DFT results

platinum ditelluride (PtTe2), film, in (10-10) orientation,, roughly 10 Å in thickness, outermost Te sites occupied by Se
functional: PBE
work function: 5.25 eV

BiSbSe3, Mn atom occupying a Bi lattice site in a sheet, 25% Mn doping
functional: PBE
remark: doubtful
work function: 5.34 eV

L12 Pt3Pd, (111) face, film thickness 6.9 Å
functional: PBE
work function: 5.59 eV

monoclinic WNbO4 (No. 8), ultrathin sheet, 1 monolayer
functional: PBE+D3(BJ)
work function: 7.18 eV

C11b AlCr2 (No. 139), (110) face, film thickness 8.3 Å
functional: LDA
work function: 5.10 eV

titanium nitride (TiN), (001) face, film thickness 12.6 Å
functional: PBE
work function: 2.84 eV
observed: TiN (Fm-3m): work function = 4.7 eV

delta-tungsten mononitride (No. 187), (11-20) face, film thickness 8.6 Å
functional: PBE
work function: 4.49 eV
observed: WN (phase not stated): work function = 5 eV

hexagonal MoWN2 (No. 187), (11-20) face, film thickness 8.5 Å
functional: r2SCAN+rVV10
work function: 4.50 eV

titanium monoxide (TiO), film, in (11-20) orientation,, ~8 Å thick
functional: PBE
work function: 3.70 eV

C16 Zr2Ni (I4/mcm), (101) surface, 10.2 Å film
functional: PBE
work function: 3.53 eV

monoclinic Ni3Mg4 (No. 12), (001) face, film thickness 10.7 Å
functional: AM05
work function: 2.71 eV

B20 ruthenium monosilicide, (001) face, film thickness 11.7 Å
functional: r2SCAN
work function: 4.59 eV

rhombohedral Al4Ag (No. 166), (10-11) face, film thickness 5.0 Å
functional: vdW-DF2
work function: 4.18 eV

rhombohedral bismuth, (11-20) face, film thickness 11.5 Å
functional: PBE
work function: 4.23 eV
observed: Bi (R-3m): work function = 4.31 eV (298 K, photoelectric)

hexagonal Fe3Re (No. 194), (10-11) face, film thickness 8.8 Å
functional: PBE
remark: doubtful
work function: 4.57 eV

MoWS4, Cl atom occupying a S lattice site (next to 1 Mo and 2 W) in a sheet, sublattice concentration 1/24
functional: PBE
remark: doubtful
work function: 3.79 eV

hexagonal NbTiN2 (No. 187), (11-20) face, film thickness 5.8 Å
functional: PBE
work function: 3.51 eV

Pt2Mo-type Ni2V (No. 71), (001) face, film thickness 11.3 Å
functional: WC
work function: 4.46 eV

rhombohedral PtRh (No. 166), (11-20) face, film thickness 6.8 Å
functional: PBEsol
work function: 5.00 eV

NiAl, (001) film, about 10 Å thick (on the ordered crystal's own axes), with Sn for the outermost Al
functional: PBE
work function: 4.13 eV

molybdenum monocarbide (MoC), film, in (10-10) orientation,, roughly 8 Å in thickness, outermost C sites occupied by As
functional: PBE
work function: 4.89 eV

NaYAgIn (P4mm), (110) surface, 10.3 Å film
functional: PBE
work function: 3.19 eV

Pt (Fm-3m), (110) surface, 9.8 Å film
functional: PBEsol
work function: 5.40 eV
observed: work function = 5.4 eV ((110) face)

L10 NiPd, (110) face, film thickness 5.6 Å
functional: PBEsol
work function: 5.05 eV

FeNiB2 (Pmn21), (100) surface, 4.6 Å film
functional: LDA
remark: doubtful
work function: 5.23 eV

orthorhombic nickel germanide (No. 62), (100) face, film thickness 8.0 Å
functional: PBEsol
work function: 4.71 eV

orthorhombic NiPtGeSi (No. 31), (100) face, film thickness 3.5 Å
functional: PBEsol
work function: 4.86 eV

NaCl-type lanthanum monoselenide, (001) face, film thickness 12.2 Å
functional: PBE+D4
work function: 2.52 eV

orthorhombic Cu2CoTi (No. 47), (110) face, film thickness 8.7 Å
functional: PBE
work function: 4.45 eV

1T-TiSe2 (P-3m1), sheet, 3 layers
functional: SCAN
work function: 5.48 eV

Ta (Im-3m), (001) surface, 11.5 Å film
functional: PBEsol
work function: 3.89 eV
observed: work function = 4.15 eV (single crystal, (001) face)

monoclinic V2Ti2CN (No. 12), (100) face, film thickness 3.4 Å
functional: r2SCAN
remark: doubtful: the cells may be in different spin or electronic states, so their differences needn't come from the stated change
work function: 3.49 eV